Crystal; Symmetry; System; lab value; Theory; Remark; Ionization energy [eV]
hexagonal germanium dioxide(0001) surface; -; slab thickness = 5.8 Å; -; PBE+D3(BJ); -; 8.12
ZnWO4; P2/c; (001) surface, 10.0 Å film; -; DFT-PBE; -; 7.74
rhombohedral CdSiP2 (cadmium silicon phosphide); R3m; (11-20) surface, slab thickness = 3.9 Å; -; revPBE; -; 5.50
monoclinic N5Sc4Y(100) surface; C2/m; slab thickness = 14.1 Å; -; DFT-PBE; -; 3.81
beta-NaFeO2-type lithium thiogallate(010) surface; -; slab thickness = 7.9 Å; -; HSE06@PBE; -; 7.12
rhombohedral SSe3Zn4(11-20) surface; R3m; slab thickness = 9.8 Å; -; r2SCANh; -; 6.38
AlBAs2; R3m; (11-20) surface, 9.3 Å film; -; DFT-HSE06; -; 5.35
BaSeO3; P21/m; (010) surface, 5.6 Å film; -; DFT-PBEsol; -; 6.26
rhombohedral AgHF2 (silver bifluoride); R-3m; (11-20) surface, slab thickness = 7.4 Å; -; DFT-PBEsol; -; 6.02
hexagonal MoSSe; P6_3mc; two-dimensional structure, 2-layer-thick film; -; DFT (LDA); doubtful; 4.75
monoclinic BiSb3Te6; Cm; two-dimensional structure, 2-layer-thick film; -; PBE+D3(BJ); -; 4.72
orthorhombic AlGa2N3(100) surface; Imm2; slab thickness = 6.3 Å; -; PBE+D3(BJ); -; 5.68
hexagonal Al2CO (aluminum monoxycarbide); P-6m2; (11-20) surface, slab thickness = 6.9 Å; -; HSE06@PBE; -; 5.87
CaCN2; R-3m; (11-20) surface, 5.6 Å film; -; DFT-r2SCAN; -; 4.21
CaGeN2; I-42d; (110) surface, 7.7 Å film; -; DFT-PBEsol; -; 4.58
rhombohedral BiSbTe3; R3m; two-dimensional structure, 3-layer-thick film; -; revPBE+D3(BJ); doubtful; 4.57
orthorhombic BaCO3 (barium carbonate); Pnma; (001) surface, slab thickness = 17.8 Å; -; PBE+D3; -; 4.08
monoclinic Ga3In3S2Se4; Cm; two-dimensional structure, 1L; -; rev-vdW-DF2; -; 6.12
rhombohedral Sb2SeTe2; R-3m; two-dimensional structure, 1L; -; r2SCAN+D4; doubtful; 5.01
rhombohedral BiSbSnTe4; R3m; two-dimensional structure, 1L; -; rev-vdW-DF2; doubtful; 5.21
monoclinic Ge2O6Sn(001) surface; C2/c; slab thickness = 5.3 Å; -; DFT-PBEsol; -; 6.93
germanium disulfide-II(110) surface; -; slab thickness = 13.8 Å; -; PBEsol+D3(BJ); -; 6.64
Bi4Sb2Te9; -; two-dimensional structure; -; DFT-HSE06; -; 5.41
orthorhombic N3Sc2Y(001) surface; Immm; slab thickness = 9.8 Å; -; DFT-PBEsol; -; 3.63
tetragonal MgCrO4 (magnesium chromate); I4_1/amd; (110) surface, slab thickness = 4.7 Å; -; DFT-PBEsol; doubtful; 7.64
rutile titanium dioxide(100) surface; P4_2/mnm; slab thickness = 4.6 Å; TiO2 (P42/mnm): ionisation energy 7.36 eV (single crystal, (001) face, photoelectron spectroscopy); WC; -; 7.95
rhombohedral CSc2Se(11-20) surface; R-3m; slab thickness = 3.5 Å; -; DFT-PBEsol; -; 4.29
chalcopyrite silver aluminum sulfide(110) surface; -; slab thickness = 9.9 Å; -; PBEsol+D3(BJ); -; 6.06
monoclinic MoTe4W; C2/m; two-dimensional structure, 2-layer-thick film; -; DFT (LDA); -; 5.06
rhombohedral Be4CdS3Se2(11-20) surface; R3m; slab thickness = 3.6 Å; -; DFT-PBEsol; -; 6.36
trigonal Ge2S5SbSc; P3m1; two-dimensional structure, 1L; -; DFT (LDA); doubtful; 5.44
sylvite (potassium chloride); -; (110) surface, slab thickness = 6.8 Å; KCl (Fm-3m): ionisation energy 8.72 eV (photoelectric threshold); PBE+D3(BJ)-ATM; -; 5.64